Calculated properties

With DFT (r2SCAN), we obtain for orthorhombic VKBr5Cl in No. 44 (remark: doubtful) a conduction-band effective mass of 2.07 m₀. With DFT (PBEsol), we obtain for Be2Zn3CdSe3STe2 in P1 a ΔEf of -0.57 eV per atom. With DFT (PBEsol), we obtain for B3N2P in C222 a V/N of 7.7 A^3/atom. With HSE06+BSE, we obtain for cubic perovskite RbZnF3 in Pm-3m an Eb (lowest direct exciton) of 1.051 eV and a n_BSE(589 nm) of 1.595. As measured, RbZnF3 (Pm-3m) has a refractive index of 1.508 (powder, at 589 nm, grain immersion). With DFT (LDA), we obtain for cubic lead diselenide in No. 205 ((111) in-plane biaxial strain of -1.2%) a V/N of 28.8 A^3/atom. Calculations on monoclinic Cd3InZn in No. 8 with OFR2 yield an electronic DOS in a window of about ±0.2 eV centered on the Fermi energy of 0.374 states/eV per atom. With hybrid DFT (HSE06), we obtain for rhombohedral ZnMg6S2Se5 in No. 160 a calculated band gap Eg of 3.08 eV. With DFT (r2SCAN), we obtain for monoclinic zirconium oxide in No. 14 a ΔEf of -3.75 eV per atom. In the lab, ZrO2 (P21/c) shows a formation enthalpy of -258.1 kcal/mol, or -3.731 eV/atom (monoclinic).